Calculated properties

## SnGe₂SiO₈ (P2/m, #10), ε_biax = +1% in the (001) plane
rigid-ion Morse (force field) results
volume: 9.8 Å³ per atom

## HfZrGeO₆ (P3m1, #156)
PBE results
volume: 10.5 Å³ per atom

## Si₄C₃Ge (Amm2, #38)
rev-vdW-DF2 results
volume: 12.8 Å³ per atom

## α-bismuth selenide
PBE+D3(BJ) results
volume: 28.2 Å³ per atom
measured: volume = 28.38 Å³/atom (diffraction)

## Si₂CGe (P3m1, #156), pressurized to 4 GPa
LDA results
volume: 13.5 Å³ per atom

## K₄AgAuSbAs (Cm, #8)
PBEsol results
volume: 30.9 Å³ per atom

## TiO₂ (titanium dioxide) (P6₃/mmc, #194)
PBE results
volume: 24.7 Å³ per atom
measured: TiO2 (P42/mnm): volume = 10.41 Å³/atom (diffraction)

## NiAs2 (C2/c)
PBE results
volume: 18.0 Å³ per atom
measured: NiAs2 (Pnnm): volume = 16.29 Å³/atom (diffraction)